| compound | symmetry | case | functional | result | lab value |
|---|---|---|---|---|---|
| Ti3Zr2HfH6 | Pm | - | GGA-PBE | formation energy from the elements -0.36 eV per atom | - |
| Ni2In-type CoMnGe(11-20) surface | - | 8.2 Å thick film | GGA-PBE | average nearest-neighbor distance ⟨dNN⟩ 2.409 Å; z_max − z_min of the slab's atomic positions 6.477 Å; shortest nearest-neighbor distance 2.304 Å | - |
| Al2Hf4CN(11-20) surface | P-3m1 | 4.8 Å thick film | GGA-PBEsol | electron work function 3.68 eV | - |
| PtNi(10-10) surface | R-3m | 6.3 Å thick film | GGA-PBE | DOS within ~0.2 eV of EF 1.681 states/eV per atom; spin polarization P close to the Fermi level -54.60 %; max. atomic spin moment ms 0.871 μB | - |
| In2ZnSe4 | Aem2 | - | GGA-PBEsol | mass density 5.471 g/cm3; average nearest-neighbor distance ⟨dNN⟩ 2.519 Å; a-axis length 8.034 Å; unit-cell edge length b 8.043 Å; c lattice constant 11.48 Å; mean Zn–neighbor distance (4 nearest neighbors) 2.464 Å | In2ZnSe4 (defect chalcopyrite, I-4): density 5.44 g/cm³ |
| Ga4CdMgO8 | F-43m | neutral O vacancy (V_O) (next to 3 Ga and 1 Mg), relative to the pure elements, supercell of 28 atoms | GGA-PBEsol | formation energy E_f 5.47 eV | - |
| ReW2(001) surface | Fmmm | 19.9 Å thick film | GGA-PBEsol | DOS within ~0.2 eV of EF 0.853 states/eV per atom | - |
| Ca2NF | R-3m | neutral Ca vacancy (V_Ca), 28 atoms per supercell | GGA-PBE | average outward displacement of the defect's nearest neighbors 0.225 Å; displacement d_max of the most displaced host atom 0.302 Å | - |
| InGaSe2 | P-3m1 | sheet, 2 layers | PBE+D3(BJ) | harmonic mean of the directional hole effective masses 2.332 mₑ | - |
| 3R-MoSe2 | R3m | - | rev-vdW-DF2 | theoretical energy band gap 0.73 eV | MoSe2 (R3m): optical gap 1.54 eV (nanostructure, 1 layer, photoluminescence) |
| SnGeSi4 | P-1 | - | PET-OMat-S (machine-learned potential) | cell volume per atom 23.1 Å³ per atom | - |
| Ga3Zr(100) surface | I4/mmm | 7.8 Å thick film | r²SCAN | DOS within ~0.2 eV of EF 0.611 states/eV per atom | - |